First-principles data

r²SCAN run on Zn4As2IBr (I-4, no. 82) finished: a-axis lattice constant = 5.930 Å, lattice parameter c = 11.89 Å, ρ_calc = 4.908 g/cc, mean nearest-neighbor separation = 2.477 Å
PBEsol run on Sr2AgCuO4 (C2/m) finished: a-axis lattice constant = 7.329 Å, lattice parameter b = 8.924 Å, lattice parameter c = 3.509 Å, ρ_calc = 5.944 g/cc, mean nearest-neighbor separation = 2.047 Å, angle between the a and c axes of the conventional cell = 90.67 deg
PBEsol run on NbSi2C3 (I-4m2, no. 119) finished: a-axis lattice constant = 3.159 Å, lattice parameter c = 13.93 Å, ρ_calc = 4.425 g/cc, mean nearest-neighbor separation = 1.931 Å
r²SCAN run on 2H-ScCuO2 (P6_3/mmc, no. 194), -1% [1-100] uniaxial strain finished: a-axis lattice constant = 3.194 Å, lattice parameter c = 11.38 Å, ρ_calc = 4.615 g/cc, mean nearest-neighbor separation = 1.893 Å, minimum first-shell distance around O = 1.822 Å, longest O–X distance (X = first-shell neighbor) = 1.822 Å [observed: unstrained ScCuO2 (P63/mmc): a = 3.219, c = 11.404 Å (300 K, diffraction)]